Calculations on LiZnSnSbO6 in R3 with r2SCAN meta-GGA yield an electronic part of the relative permittivity at the r²SCAN level of 4.07.

Calculations on Sr2Nb6OF16 in I4/m with r2SCAN meta-GGA yield an electronic part of the relative permittivity at the r²SCAN level of 3.98.

Calculations on chalcopyrite magnesium silicon phosphide with r2SCAN meta-GGA yield an electronic part of the relative permittivity at the r²SCAN level of 7.71. Measurements on it find an electronic permittivity of 7.423 (single crystal, in the basal plane, ellipsometry).

With r2SCAN meta-GGA, we obtain for In2SeS2 in Cm an electronic part of the relative permittivity at the r²SCAN level of 7.76.